First-principles data

| Compound | Space group | System | Theory | Mean atomic volume [Å³ per atom] | experiment |
|---|---|---|---|---|---|
| NiZnInBi | P3m1 | +1% biaxial strain in the (0001) plane | PET-MAD-S 1.6 (machine-learned potential) | 20.5 | - |
| cubic KBH4 | #216 | uniaxial strain ε = -2% along [110] | DFT-r2SCAN | 11.9 | unstrained KBH4 (P42/nmc): volume = 12.01 Å³/atom (diffraction) |
| Cl9 In5 | #167 | ε_biax = -2.4% in the (0001) plane | DFT-PBEsol | 26.0 | unstrained Cl9 In5 (R-3c): volume = 28.01 Å³/atom (diffraction) |
| Nb1 O4 Ti1 | #65 | - | SevenNet-l3i5 (machine-learned potential) | 11.5 | - |
| Al2 Ba1 O6 Zr1 | #155 | 6 GPa | DFT-PBE | 10.8 | - |
| Ge1 In2 O7 Si1 | #8 | - | DFT-r2SCAN | 12.5 | - |
| Ge1 Si5 | #12 | uniaxial strain ε = -3% along [010] | MACE-MPA-0 (machine-learned potential) | 20.6 | - |
| AgIn | Fd-3m | - | DFT-r2SCAN | 21.0 | - |
| rock-salt LaTe | #225 | - | SevenNet-l3i5 (machine-learned potential) | 34.2 | volume = 33.32 Å³/atom (diffraction) |
| Se1 Zn1 | #194 | - | DFT (LDA) | 17.8 | Se1 Zn1 (F-43m): volume = 22.55 Å³/atom (diffraction) |
| Cu2GaAlO4 | P-3m1 | -1% uniaxial strain along [0001] | DFT-PBEsol | 10.4 | - |
| Cd1 Pb1 Si1 Te4 | #160 | - | DFT-PBEsol | 28.0 | - |
| diamond cubic Si | #227 | - | spline MEAM (force field) | 20.0 | volume = 20.02 Å³/atom (diffraction) |
| Cu1 S2 | #58 | uniaxial strain ε = +1% along [100] | DFT-PBE | 16.8 | unstrained Cu1 S2 (P21): volume = 15.50 Å³/atom (293 K, diffraction) |
| smithsonite (ZnCO3) | R-3c | - | DFT-PBE | 9.8 | volume = 9.39 Å³/atom (diffraction) |
| Cl1 H2 Li1 O1 | #63 | ε_biax = +0.75% in the (100) plane | DFT-r2SCAN | 11.2 | unstrained Cl1 H2 Li1 O1 (Cmcm): volume = 11.10 Å³/atom (diffraction) |